First-principles data

| compound | symmetry | case | expt. | method | remark | result |
|---|---|---|---|---|---|---|
| Co2TaAl | P4/mmm | on the lattice of Ti2TaAl | unstrained Co2TaAl (Fm-3m): ordered moment 0.75 μB (for Co) | mBEEF | - | density of states within about 0.2 eV of the Fermi energy 0.461 states/eV per atom; average Fermi velocity 3.596 10⁵ m/s; spin polarisation of the electronic states near the Fermi level 27.70 %; maximum local spin moment 1.463 μ_B |
| MgRhCo2C | P4/mmm | - | - | MN15-L | - | density of states within about 0.2 eV of the Fermi energy 0.673 states/eV per atom; spin polarisation of the electronic states near the Fermi level -38.53 %; maximum local spin moment 1.498 μ_B |
| orthorhombic Fe₇Pt | Pmmm, no. 47 | - | - | GGA-PBEsol | - | density of states within about 0.2 eV of the Fermi energy 0.848 states/eV per atom; spin polarisation of the electronic states near the Fermi level -3.53 %; Hill-averaged shear modulus GH 84.04 GPa; polycrystalline Young's modulus (Hill) 219.8 GPa; maximum local spin moment 2.758 μ_B; ν (Hill average) 0.308 |
| V4Mo3 | I4/mmm | - | - | OFR2 | - | density of states within about 0.2 eV of the Fermi energy 1.021 states/eV per atom |
| cubic Np (neptunium) | Im3̄m, no. 229 | - | - | r²SCAN | - | density of states within about 0.2 eV of the Fermi energy 3.289 states/eV per atom; average Fermi velocity 2.979 10⁵ m/s; total energy with respect to the Pnma structure 552.3 meV atom⁻¹ |
| cubic AuSnSb | F4̄3m, no. 216 | - | - | DFT-LDA | doubtful | density of states within about 0.2 eV of the Fermi energy 0.309 states/eV per atom |
| CuSnBi | I4mm | - | - | HSE | - | density of states within about 0.2 eV of the Fermi energy 0.337 states/eV per atom |
| cubic Mn₈N | Fm3̄m, no. 225 | - | - | vdW-DF-cx | doubtful | density of states within about 0.2 eV of the Fermi energy 0.885 states/eV per atom; spin polarisation of the electronic states near the Fermi level -28.28 %; maximum local spin moment 2.032 μ_B |
| Hf4Co2NiPt | Pm | - | - | OFR2 | - | density of states within about 0.2 eV of the Fermi energy 0.709 states/eV per atom |
| cubic VAg₃ | Pm3̄m, no. 221 | - | - | r²SCAN | - | density of states within about 0.2 eV of the Fermi energy 0.507 states/eV per atom; average Fermi velocity 3.887 10⁵ m/s; spin polarisation of the electronic states near the Fermi level 26.10 %; maximum local spin moment 2.798 μ_B |
| VSiC2 | R3m | - | - | r²SCAN-L | - | density of states within about 0.2 eV of the Fermi energy 0.537 states/eV per atom; average Fermi velocity 2.422 10⁵ m/s |
| monoclinic LaPtAl | C2/m, no. 12 | constrained to the LaNiAl lattice | - | OFR2 | - | density of states within about 0.2 eV of the Fermi energy 0.473 states/eV per atom |
| tetragonal NiCo₂Ge₂ | P4/mbm, no. 127 | - | - | r²SCAN | - | density of states within about 0.2 eV of the Fermi energy 0.671 states/eV per atom |
| hexagonal close-packed titanium | - | under +6.75% shear between [0001] and [112̄0] | - | GGA-PBEsol | doubtful: the average over energy may be far from the value at the Fermi level itself, and can even change the other way | density of states within about 0.2 eV of the Fermi energy 1.161 states/eV per atom |
| MgAuBi | P63/mmc | - | - | GGA-PBEsol | - | density of states within about 0.2 eV of the Fermi energy 0.442 states/eV per atom; stiffness matrix element C11 53.41 GPa; stiffness matrix element C12 143.8 GPa; stiffness matrix element C13 37.36 GPa; stiffness matrix element C33 135.9 GPa; stiffness matrix element C44 2.09 GPa |
| tetragonal Zn₄Ag₃ | I4/mmm, no. 139 | - | - | GGA-PBEsol | - | density of states within about 0.2 eV of the Fermi energy 0.224 states/eV per atom |